Computed values

With HISS, we obtain for PbSi5C6 (P31m) a theoretical direct band gap of 3.914 eV.
With CAM-B3LYP, we obtain for trirutile Bi2MgO6 ((001) in-plane biaxial strain of +1%, no out-of-plane cell relaxation) a theoretical direct band gap of 3.898 eV. Experiment gives unstrained Bi2MgO6 (P42/mnm) a band gap of 1.8 eV (powder, optical band gap).